{"compound": "Ba2UCuO6", "space_group": "I4/m", "method": "MACE-MPA-0 (machine-learned potential)", "volume [Å³ per atom]": 15}
{"compound": "MgHg₂Zn₂S₅", "space_group": "C222₁", "method": "DFT (PBEsol)", "volume [Å³ per atom]": 22}
{"compound": "Y₃Co₂Sn₄", "space_group": "P6̄", "method": "HSE06 hybrid DFT", "computed band gap [eV]": 0.0}
{"compound": "CaGdPTe", "space_group": "R3m", "method": "HSE06 hybrid DFT", "energy of formation [eV per atom]": -1.7}
{"compound": "Cu₄P₂BrCl", "space_group": "I4̄", "method": "r2SCAN meta-GGA", "volume [Å³ per atom]": 19}
{"compound": "ordered Mg₀.₈Hg₀.₂Se", "space_group": "R3̄m", "method": "HSE06 hybrid DFT", "computed band gap [eV]": 1.0}
{"compound": "Fe₂PtAgNi₄", "space_group": "P4/mmm", "method": "HSE06 hybrid DFT", "computed band gap [eV]": 0.0}
{"compound": "AgAlSe2", "space_group": "P3m1", "method": "r2SCAN meta-GGA", "hole mass (harmonic mean over directions) [m_e]": 0.536}
{"compound": "CoPdNi", "space_group": "Imm2", "system": "+1.6% biaxial strain in the (001) plane", "method": "SOGGA", "computed band gap [eV]": 0.0}
{"compound": "Zr3TiTa6Si8", "space_group": "P1", "method": "DFT (PBEsol)", "density of states within about 0.4 eV of the Fermi level [states/eV per atom]": 0.373}
{"compound": "oxyvanite (trivanadium pentoxide)", "method": "DFT (PBEsol)", "volume [Å³ per atom]": 10, "experiment": "volume 10.17 Å³/atom (diffraction)"}
{"compound": "TaMo₇", "space_group": "Immm", "method": "DFT (PBEsol)", "density of states within about 0.2 eV of the Fermi level [states/eV per atom]": 0.541}
{"compound": "Rh₃Ni₂Cu", "space_group": "P3m1", "method": "SCAN", "remark": "doubtful: it includes the strain energy of another functional's geometry", "energy of formation [eV per atom]": 0.1}
{"compound": "tetragonal bismuth oxybromide", "system": "-4.5% biaxial strain in the (001) plane", "method": "r²SCAN+D3(BJ)", "computed band gap [eV]": 3.0, "experiment": "unstrained BiOBr (P4/nmm): band gap 2.77 eV"}
{"compound": "Al₆Si₅", "space_group": "R3̄c", "system": "+2% uniaxial strain along [0001]", "method": "MVS", "mean electron mass [electron masses]": 0.48}
{"compound": "Cd5Zn3S7Te", "space_group": "Cm", "method": "GLLB-SC", "computed band gap [eV]": 2.0}